Calculated properties

At the PBE+D3 level, rocksalt RbF shows a volume per atom of 23.1 Å³/atom. When it is measured, the volume is 22.43 Å³/atom (diffraction).
At the r²SCAN level, trigonal AuCoAs$_{2}$ [No. 164] shows a D(E) averaged from about 0.2 eV below to about 0.2 eV above E$_{F}$ of 0.674 states/eV per atom and a Fermi-surface average of v$_{F}$ of 4.038 10⁵ m/s.
At the PBE level, the (001) rutile GeO$_{2}$ surface (slab thickness = 5.8 Å) shows a conduction band minimum below the vacuum level of 5.62 eV.
According to HSE03, a sheet of ScNbP2Br2 [Pm] (2 layers) has a calculated E$_{g}$ of 1.36 eV.